{"compound": "inverse weberite MnGaF5·2H2O", "method": "r²SCAN+U", "linear pressure coefficient of E_g [meV/GPa]": -35.4, "calculated volumetric deformation potential of the energy gap [eV]": 2.06, "calculated change in the smallest direct energy gap per unit volumetric strain [eV]": 2.08, "d(log moment)/d(log volume)": 0.01, "hydrostatic bulk modulus [GPa]": 58.2}
{"compound": "Ca2CoWO6", "space_group": "R3", "method": "r²SCAN+U", "linear pressure coefficient of E_g [meV/GPa]": -42.7, "calculated volumetric deformation potential of the energy gap [eV]": 5.41, "calculated change in the smallest direct energy gap per unit volumetric strain [eV]": 3.61, "d(log moment)/d(log volume)": 0.01, "hydrostatic bulk modulus [GPa]": 127}
{"compound": "Li5ReN4", "space_group": "Pmmn", "method": "r2SCAN", "linear pressure coefficient of E_g [meV/GPa]": 19.6, "calculated volumetric deformation potential of the energy gap [eV]": -1.49, "calculated change in the smallest direct energy gap per unit volumetric strain [eV]": -1.49, "hydrostatic bulk modulus [GPa]": 76.2}
{"compound": "AgB3O5", "space_group": "Pna2_1", "method": "r2SCAN", "linear pressure coefficient of E_g [meV/GPa]": 15.5, "calculated volumetric deformation potential of the energy gap [eV]": -1.97, "calculated change in the smallest direct energy gap per unit volumetric strain [eV]": -3.78, "hydrostatic bulk modulus [GPa]": 127}
{"compound": "Ba2AuP", "space_group": "Fm-3m", "method": "r²SCAN+rVV10", "linear pressure coefficient of E_g [meV/GPa]": 2.6, "calculated volumetric deformation potential of the energy gap [eV]": -0.11, "calculated change in the smallest direct energy gap per unit volumetric strain [eV]": 0.24, "hydrostatic bulk modulus [GPa]": 43.8}
{"compound": "Na2Mg(SO4)2·4H2O", "space_group": "P2_1/c", "measured": "bulk modulus = 36 GPa (by x-ray diffraction under pressure, on a single crystal)", "method": "r2SCAN", "linear pressure coefficient of E_g [meV/GPa]": 127, "calculated volumetric deformation potential of the energy gap [eV]": -4.74, "calculated change in the smallest direct energy gap per unit volumetric strain [eV]": -4.70, "hydrostatic bulk modulus [GPa]": 37.4}
{"compound": "Co(N2H5)2(SO4)2", "space_group": "P-1", "method": "r²SCAN+U+rVV10", "linear pressure coefficient of E_g [meV/GPa]": -39.2, "calculated volumetric deformation potential of the energy gap [eV]": 1.77, "calculated change in the smallest direct energy gap per unit volumetric strain [eV]": 1.76, "d(log moment)/d(log volume)": 0.00, "hydrostatic bulk modulus [GPa]": 45.1}
{"compound": "AgSbO(SeO3)2", "space_group": "Cmcm", "method": "r²SCAN+rVV10", "linear pressure coefficient of E_g [meV/GPa]": 3.9, "calculated volumetric deformation potential of the energy gap [eV]": -0.19, "calculated change in the smallest direct energy gap per unit volumetric strain [eV]": -0.19, "hydrostatic bulk modulus [GPa]": 48.7}
{"compound": "LiGaCr4Se8", "space_group": "F-43m", "method": "r2SCAN", "linear pressure coefficient of E_g [meV/GPa]": -10.1, "calculated volumetric deformation potential of the energy gap [eV]": 0.66, "calculated change in the smallest direct energy gap per unit volumetric strain [eV]": 0.86, "d(log moment)/d(log volume)": 0.47, "hydrostatic bulk modulus [GPa]": 65.5}
{"compound": "KPbVO4", "space_group": "Pnma", "method": "r2SCAN", "linear pressure coefficient of E_g [meV/GPa]": 15.6, "calculated volumetric deformation potential of the energy gap [eV]": -0.59, "calculated change in the smallest direct energy gap per unit volumetric strain [eV]": -0.33, "hydrostatic bulk modulus [GPa]": 37.6}
{"compound": "Sr5NbN4F2", "space_group": "Amm2", "method": "r2SCAN", "linear pressure coefficient of E_g [meV/GPa]": 16.5, "calculated volumetric deformation potential of the energy gap [eV]": -1.09, "calculated change in the smallest direct energy gap per unit volumetric strain [eV]": 0.79, "d(log moment)/d(log volume)": -0.03, "hydrostatic bulk modulus [GPa]": 66.3}
{"compound": "Y2MgPtO6", "space_group": "P2_1/c", "method": "r2SCAN", "linear pressure coefficient of E_g [meV/GPa]": 16.6, "calculated volumetric deformation potential of the energy gap [eV]": -2.96, "calculated change in the smallest direct energy gap per unit volumetric strain [eV]": -2.96, "hydrostatic bulk modulus [GPa]": 178}
{"compound": "CrMoO3", "space_group": "R-3", "method": "r²SCAN+U", "linear pressure coefficient of E_g [meV/GPa]": -0.3, "calculated volumetric deformation potential of the energy gap [eV]": 0.07, "d(log moment)/d(log volume)": 0.46, "hydrostatic bulk modulus [GPa]": 213}
{"compound": "C8H6Cl2CuN2", "space_group": "C2/m", "method": "r²SCAN+rVV10", "linear pressure coefficient of E_g [meV/GPa]": -25.0, "calculated volumetric deformation potential of the energy gap [eV]": 0.43, "calculated change in the smallest direct energy gap per unit volumetric strain [eV]": 0.26, "d(log moment)/d(log volume)": 0.13, "hydrostatic bulk modulus [GPa]": 17.3}
{"compound": "ZnMnSnO4", "space_group": "P4_122", "method": "r²SCAN+U", "linear pressure coefficient of E_g [meV/GPa]": 11.3, "calculated volumetric deformation potential of the energy gap [eV]": -1.75, "calculated change in the smallest direct energy gap per unit volumetric strain [eV]": -1.60, "d(log moment)/d(log volume)": 0.10, "hydrostatic bulk modulus [GPa]": 154}
{"compound": "SrZnOSe", "space_group": "Cmc2_1", "method": "r2SCAN", "linear pressure coefficient of E_g [meV/GPa]": 64.5, "calculated volumetric deformation potential of the energy gap [eV]": -3.97, "calculated change in the smallest direct energy gap per unit volumetric strain [eV]": -3.97, "hydrostatic bulk modulus [GPa]": 61.4}